First-principles data

Calculations on TiTaRu2 intermetallic [Fm-3m] with DFT-LDA yield an average volume per atom of 14.6 Å³/atom.
With DFT (PBEsol), we obtain for HZO (HfZrO4) [Cmmm] an average volume per atom of 12.5 Å³/atom.
Calculations on titanium disulfide (TiS2) [P42/nmc] (P = 4 GPa) with DFT-LDA yield a total density of states (TDOS) at E_F of 0.049 states/eV per atom.
With BLYP, we obtain for SrZnAl2As (strontium zinc aluminum arsenide) [P3m1] an average volume per atom of 25.3 Å³/atom.
Calculations on Lu2CoIn3 intermetallic [P63/mmc] with MACE-MPA-0 (machine-learned potential) yield a Hill shear modulus of 38.67 GPa, a Young's modulus (Voigt–Reuss–Hill average) of 99.29 GPa, a C11 of 117.4 GPa, a C12 of 55.92 GPa, a C13 of 47.61 GPa and a C33 of 154.3 GPa.
Calculations on ZnAl2O4 spinel [Fd-3m] (-1.2% biaxial strain in the (001) plane) with HSE06@PBE yield a theoretical band gap of 6.09 eV.
Calculations on La3ScO6 (lanthanum scandium oxide) [Cm] with DFT (PBEsol) yield a theoretical band gap of 3.53 eV.
Calculations on MgAl4 [I4/mmm] with DFT (PBE) yield a calculated density of 2.496 g/cm^3, a mean NN distance of 2.867 Å, a lattice constant a of 2.928 Å, a lattice parameter c of 20.52 Å and a mean distance d_avg of the 12 nearest atoms from the Mg site of 2.980 Å.
Calculations on MgZnSi2O6 [R3] (+0.5% biaxial strain in the (10-10) plane) with rigid-ion Morse (force field) yield an average volume per atom of 9.2 Å³/atom.
With SevenNet-0 (machine-learned potential), we obtain for InScO3 [P3m1] (remark: without LO-TO splitting) a highest-frequency Γ mode without LO–TO splitting of 552 1/cm.
With DFT (PBE), we obtain for TaNbC2 [P-6m2] (+1.2% biaxial strain in the (11-20) plane) an average volume per atom of 11.8 Å³/atom.
Calculations on cubic PTO with PW91 yield a Hill shear modulus of 91.98 GPa, a Young's modulus (Voigt–Reuss–Hill average) of 234.8 GPa, a C11 of 286.7 GPa, a C12 of 119.3 GPa and a C44 of 97.96 GPa. When it is measured, the C11 is 234 GPa (cubic paraelectric, 783 K) and the C44 is 62 GPa (cubic paraelectric, 783 K). When PbTiO3 (P4mm) is measured, the Young's modulus is 81 GPa (298 K).
With r2SCAN meta-GGA, we obtain for Li3CaMnN3 [R-3] an electron effective mass m* of 1.66 m0.
With PBE+U, we obtain for SrNi2Cr2O8 [P1] a formation enthalpy of -1.87 eV/atom.
Calculations on IKNiS6 [P312] with DFT (PBEsol) yield a mean density of states in a window of roughly ±0.2 eV centred on E_F of 0.598 states/eV per atom.
Calculations on VPtS4 (vanadium platinum sulfide) [P2/m] (P = 1 GPa) with HSE06 hybrid DFT yield a maximum site-projected spin moment of 1.149 Bohr magnetons.
With SevenNet-l3i5 (machine-learned potential), we obtain for CaNi2Si [P63/mmc] an average volume per atom of 16.8 Å³/atom. When CaNi2Si (P63/mmc) is measured, the volume is 17.16 Å³/atom (diffraction).
With r2SCAN meta-GGA, we obtain for NaMgAs (sodium magnesium arsenide) [P4/nmm] (under uniaxial strain of -1.5% in the [100] direction) an average volume per atom of 22.6 Å³/atom. In the lab, unstrained NaMgAs (P4/nmm) shows a volume of 23.18 Å³/atom (diffraction).
Calculations on body-centered cubic potassium with PET-OMAD-S (machine-learned potential) yield an average volume per atom of 70.5 Å³/atom. In the lab, it shows a volume of 72.23 Å³/atom (78 K, diffraction).
Calculations on Na2BiNbO6 (sodium bismuth niobium oxide) [R3] with DFT (PBE) yield a formation enthalpy of -1.74 eV/atom.
Calculations on YSc2In2N5 (yttrium scandium indium nitride) [R3m] (under uniaxial strain of +0.75% in the [11-20] direction) with DFT (PBEsol) yield a m_h* (harmonic average over directions) of 0.407 m0, an energy relative to the unstrained structure of 0.610 meV per atom and a uniaxial stress σ (positive in tension) of 2.234 GPa.
With DFT (PBE), we obtain for AsBe2K2P [P-6m2] an electron effective mass m* of 0.42 m0.
Calculations on B2NSb [P-6m2] with SevenNet-0 (machine-learned potential) (remark: doubtful: it includes the strain energy of another functional's geometry) yield a formation enthalpy of 1.68 eV/atom.
Calculations on NaCl-type barium sulfide with DFT (PBEsol) (remark: without LO-TO splitting) yield a highest-frequency Γ mode without LO–TO splitting of 151 1/cm. In experiments on it, the highest zone-centre phonon is 150 cm⁻¹ (infrared reflection TO mode).